How well do first-principles methods describe CsB9H14 (P-1)?

Volume
- lab: 10.08 Å³/atom (diffraction)
- calculated, DFT-r2SCAN: 10.09 Å³/atom